SnSi4Ge5 (Cm), neutral Si-on-Ge antisite (site 3 of 5), 30-atom cell by DFT (r2SCAN) (remark: doubtful: the k-points may have missed a band edge, or a crossing of bands) => theoretical width of the largest electronic gap close to EF 0.579 eV, theoretical energy gap between occupied and unoccupied states 0.579 eV
Pb2Pd (101) surface (I4/mcm, no. 140), film 9.1 angstroms in thickness by DFT (LDA) (remark: doubtful: it includes the strain energy of another functional's geometry) => γ_surf 0.80 J/m2
rock salt InSe (110) surface (Fm-3m, no. 225), film 4.2 angstroms in thickness by DFT (LDA) => theoretical band gap 0.00 eV [expt.: bulk InSe (rhombohedral, R3m): band gap = 1.32 eV (indirect)]
GeSSeSn (Pmc21, no. 26), sheet, 1-layer by DFT (LDA) => CBM effective mass 0.52 m0
Hg2MgTe4Zn (I-4, no. 82) by PET-OMat-S (machine-learned potential) => bulk modulus B0 36 GPa
Pb4SSe2Te (Cm, no. 8), sheet, 1-layer by rev-vdW-DF2 (remark: doubtful) => electron affinity 3.46 eV
AsCd2P3 (C2, no. 5), neutral cadmium self-interstitial (Cd_i), 24-atom simulation cell by DFT (r2SCAN) => maximum host-atom displacement 0.215 Å
In8SSe5Te2 (Pm, no. 6), sheet, 1-layer by PBEsol+D3(BJ) => IP 5.87 eV
β-Ag2Te (001) surface (P21/c, no. 14), film 11.4 angstroms in thickness by DFT (r2SCAN) => electron affinity 4.16 eV
AuPdSn2, (11-20) film, about 8 Å thick by DFT (r2SCAN) => work function Φ 4.47 eV
CdSb (Pbca), (010) surface, 8.4 Å film by DFT-PBEsol => theoretical band gap 0.57 eV [expt.: bulk CdSb (Pbca): band gap = 0.45 eV (300 K, quoted from Ermanis and Miller)]
AlAs5In4 (Cm, no. 8), neutral arsenic vacancy (V_As) (site 4 of 5), 30-atom simulation cell by PBE0 (remark: doubtful: the moment doesn't fit the electron count, so bands are partly filled on this k-mesh) => theoretical width of the largest electronic gap close to EF 0.210 eV, theoretical energy gap between occupied and unoccupied states 0.000 eV, total spin magnetic moment of the cell 0.500 Bohr magnetons, maximum local spin moment 0.048 Bohr magnetons
Au3Ag2 (Immm), (001) surface, 14.3 Å film by DFT-PBE => theoretical band gap 0.00 eV
MoNbW2 (010) surface (Imm2, no. 44), film 9.1 angstroms in thickness by DFT-PBE => average nearest-neighbor distance ⟨dNN⟩ 2.710 Å, vertical distance between the film's topmost and bottommost nuclei 6.851 Å, smallest interatomic separation 2.673 Å
InAlO3 (R32) by DFT-PBEsol => lattice parameter a 5.192 Å, c lattice constant 13.61 Å, volumetric mass density 5.952 g/cm³, average nearest-neighbor distance ⟨dNN⟩ 1.973 Å, average distance d_avg from Al to the 6 nearest atoms 1.954 Å
CNNbV (R3m, no. 160), antimony atom occupying a vanadium lattice site (Sb_V), x_Sb = 25% by DFT-PBE => lattice parameter a 3.107 Å, c lattice constant 15.46 Å, average nearest-neighbor distance at the 6-coordinate dopant site 2.221 Å, relative change in volume per atom 7.018 %
BiFe2SbTa2 (P-4m2, no. 115) by DFT (LDA) => theoretical band gap 0.80 eV
BiSbTe3 (Cm, no. 8) by PBE+D3 (remark: doubtful: the gap is so narrow that the bands may be crossed or inverted) => theoretical band gap 0.13 eV
rock-salt InAs (Fm-3m), (001) surface, 8.6 Å film by DFT (LDA) => work function Φ 4.99 eV [expt.: InAs (F-43m): work function = 4.55 eV (300 K, photoelectric emission)]
Hf2GeSiO8 (I-4) by DFT-PBE => volume 10.3 Å³/atom
CuAu-ordered AsGa2Sb, silicon atom occupying a gallium lattice site (Si_Ga), substituted fraction x = 1/16 by DFT-PBE => lattice parameter a 4.245 Å, c lattice constant 5.994 Å, average nearest-neighbor distance at the 4-coordinate dopant site 2.548 Å, relative change in volume per atom 0.317 %
AuCu2Ti (P4/mmm, no. 123) by BLYP (remark: doubtful: it includes the strain energy of another functional's geometry) => E_form -0.04 eV per atom
GaPO4 (I-4), (100) surface, 9.9 Å film by DFT-PBE => IP 8.48 eV
MnP-type PtGe (Pnma) by DFT (LDA) => average DOS within approximately ±0.2 eV of the Fermi level 0.243 states/eV per atom
alpha-quartz O2Si (P3221, no. 154) by RPBE+D3 => theoretical band gap 5.92 eV [expt.: band gap = 9.0 eV (quartz, approximate)]
AlAsGaSb (11-20) surface (P3m1, no. 156), film 8.5 angstroms in thickness by DFT (LDA) => electron affinity 4.23 eV
CoNi2Si6 (Immm, no. 71), copper atom occupying a silicon lattice site (Cu_Si) (next to 2 Co and 2 Ni), substituted fraction x = 1/24 by DFT (r2SCAN) => average DOS within approximately ±0.4 eV of the Fermi level 0.194 states/eV per atom
B20 CoGe (P213, no. 198) by MACE-MPA-0 (machine-learned potential) => volume 12.4 Å³/atom
2H-Te2W by PET-OMat-S (machine-learned potential) (remark: doubtful: it includes the strain energy of another functional's geometry) => E_form -0.07 eV per atom [expt.: Te2W (Pmn21): formation enthalpy = -38 kJ/mol (single crystal, 298.15 K, fluorine combustion calorimetry)]
antiperovskite GaNNi3 by DFT (LDA) => theoretical band gap 0.00 eV
Mg2PCl (P-6m2), (11-20) surface, 4.5 Å film by DFT (LDA) => theoretical lowest direct band-gap energy E_dir 2.122 eV
NaCl-type InTe (001) surface, film 12.3 angstroms in thickness by DFT-PBEsol => theoretical band gap 0.00 eV [expt.: bulk InTe (tetragonal TlSe-type, I4/mcm): band gap = 0.4 eV (77 K, scanning tunnelling spectroscopy)]